Simulation summary

potassium yttrium tetrafluoride (R-3m), shear strain of +4.5% between the [0001] and [1-100] directions by HSE06@PBE -> calculated smallest direct gap 9.215 eV
Ti4NbN5 (C2/m) by optB88-vdW -> calculated band gap 0.0 eV
zirconia (I41/amd), cell parameters taken from NbO2 by HSE -> calculated band gap 4.7 eV [experiment: unstrained ZrO2 (P21/c): band gap 5.5 eV]
antimony sulfobromide (Pnma), (010) plane strained biaxially by -1% by PBE+D3(BJ) (remark: doubtful: the k-points may have missed a band edge, or a crossing of bands) -> electron effective mass 0.38 m_e
La2AgZnSb4 (P-4m2) by PET-OMAD-S (machine-learned potential) -> bulk modulus 63 GPa
tantalum hafnium selenide (TaHfSe4) (P2/m) by GGA-PBEsol (remark: doubtful: it includes the strain energy of another functional's geometry) -> formation energy -1.1 eV/atom
intermetallic AuAgPdSn (P3m1), cell parameters taken from AuCuPdSn by GGA-PBEsol -> density of states within about 0.2 eV of the Fermi level 0.412 states/eV per atom
palladium oxide (F-43m) by MACE-MPA-0 (machine-learned potential) -> formation energy 0.0 eV/atom [experiment: PdO (P42/mmc): formation enthalpy -27.6 kcal/mol (298 K)]